When a (010)-oriented ordered Sc$_{0.6}$Al$_{0.4}$N surface [Immm, orthorhombic] (6.6 Å thick film) is calculated with DFT-LDA, the valence band maximum below the vacuum level is 4.33 eV.
When a (010)-oriented Al$_{6}$P$_{2}$As$_{3}$Sb surface [Cm, monoclinic] (18.2 Å thick film) is calculated with HSE06@PBE, the theoretical minimum direct band gap is 2.098 eV.
We ran r2SCAN meta-GGA on Li$_{2}$Mg [Cmcm, orthorhombic] and found that its average DOS within approximately ±0.4 eV of the Fermi level is 0.444 states/eV per atom.
We ran DFT (PBE) on a (10$\bar{1}$0)-oriented Mg$_{2}$ZnO$_{3}$ surface [P$\bar{3}$m1, trigonal] (10.4 Å thick film) and found that its E$_{vac}$ − E$_{CBM}$ is 3.98 eV.
We ran HSE06@PBE on a (0001)-oriented beta-Si$_{3}$N$_{4}$ surface (7.3 Å thick film) and found that its valence band maximum below the vacuum level is 6.68 eV.
We ran vdW-DF2 on the (110) surface of chalcopyrite CuGaSe2 [I-42d] (5.9 Å film) and found that its E$_{vac}$ − E$_{CBM}$ is 4.63 eV. In experiments on CuGaSe2 (I-42d), the electron affinity is 4 eV.
We ran r2SCAN meta-GGA on RuPtAl$_{2}$ [Fm$\bar{3}$m, cubic] and found that its average DOS within approximately ±0.4 eV of the Fermi level is 0.295 states/eV per atom.
We ran DFT (PBE) on a (010)-oriented PtGe$_{2}$ surface [Pnnm, orthorhombic] (9.3 Å thick film) and found that its electron work function is 4.68 eV.
When a (100)-oriented AlB$_{2}$N$_{3}$ surface [I$\bar{4}$m2, tetragonal] (6.8 Å thick film) is calculated with PBEsol+D3, the valence band maximum below the vacuum level is 5.41 eV.
We ran DFT (PBE) on a lithium-for-manganese substitution in a sheet of MnBr$_{2}$ (8.33% Li substitution) and found that its M$_{tot}$ per cell is 54 μ_B and its maximum local spin moment is 4.386 μ_B.
We ran DFT-LDA on a neutral aluminum vacancy in AlN [I4/mmm, tetragonal] (biaxially strained by -2% in the (001) plane, cell of 32 atoms) (remark: doubtful: the moment doesn't fit the electron count, so bands are partly filled on this k-mesh) and found that its M$_{tot}$ per cell is 0.624 μ_B and its maximum local spin moment is 0.093 μ_B.
When the neutral hydrogen interstitial in cubic WO$_{3}$ (simulation box of 32 atoms) is calculated with DFT (PBE), the M$_{tot}$ per cell is 0.998 μ_B and the maximum local spin moment is 0.383 μ_B.
When a (100)-oriented TiMoCu$_{2}$ surface [Pmn2$_{1}$, orthorhombic] (6.6 Å thick film) is calculated with DFT (PBEsol), the theoretical bandgap energy is 0.00 eV.
We ran DFT (PBE) on the (0001) surface of α-Ti [P63/mmc] (6.9 Å film) and found that its electron work function is 4.49 eV. Measurements on it find a work function of 4.45 eV ((0001) face).
We ran DFT (PBEsol) on a (100) film of CoGe (about 11 Å thick, with Pd for the outermost Co) and found that its mean distance to the closest neighbouring atom is 2.360 Å, its thickness between the outermost atoms is 10.45 Å and its first-neighbor distance from a substitutional site to the film's host atoms is 2.425 Å.
When HfZr2TiO8 [I-42m] is calculated with DFT (PBEsol), the density is 6.859 g/cc, the mean distance to the closest neighbouring atom is 1.979 Å, the length of lattice vector a is 5.014 Å, the unit cell dimension c is 10.34 Å, the mean separation ⟨d⟩ between zirconium and its 4 closest neighbors is 2.050 Å and the mean separation ⟨d⟩ between titanium and its 4 closest neighbors is 1.854 Å.
We ran PBE+D3(BJ) on Sb substituting for Se (site 2 of 4) in HfMoSe4 [P-3m1] (4.17% Sb) and found that its average DOS within approximately ±0.4 eV of the Fermi level is 0.301 states/eV per atom.
When a (001)-oriented B1 LaP surface (15.1 Å thick film) is calculated with WC (remark: doubtful), the average DOS within approximately ±0.2 eV of the Fermi level is 0.066 states/eV per atom.
When BiSb$_{3}$Se$_{2}$Te$_{4}$ [Pm, monoclinic] is calculated with DFT (PBEsol), the m$_{e}$* is 0.12 m0.
We ran r2SCAN meta-GGA on In$_{2}$Ga$_{9}$GeAs$_{12}$ [P3m1, trigonal] (intermediate pair configuration) (remark: doubtful) and found that its M$_{tot}$ per cell is 0.213 μ_B and its maximum local spin moment is 0.019 μ_B.
We ran DFT (PBE) on ordered Li$_{4}$Sr$_{0.5}$Ca$_{0.5}$B$_{2}$O$_{6}$ [P2/m, monoclinic] and found that its ΔH$_{mix}$ relative to Li$_{4}$CaB$_{2}$O$_{6}$ (Pnnm) and Li$_{4}$SrB$_{2}$O$_{6}$ (Pnnm) is 2.453 meV per atom.
We ran r2SCAN+D4 on a neutral sulfur self-interstitial in ordered ZnSe$_{0.5}$S$_{0.25}$Te$_{0.25}$ [Pm, monoclinic] (simulation box of 32 atoms) and found that its theoretical width of the largest electronic gap close to E$_{F}$ is 1.670 eV and its theoretical gap between the highest occupied and lowest unoccupied levels is 1.670 eV.
When zinc-blende GaP [F-43m] is calculated with DFT (PBEsol), the theoretical bandgap energy is 1.45 eV. In the lab, it shows a band gap of 2.24 eV (p-type).
We ran DFT (PBE) on a (110)-oriented Ni$_{3}$Cu$_{2}$Al$_{5}$ surface [P4/mmm, tetragonal] (6.2 Å thick film) and found that its theoretical bandgap energy is 0.00 eV.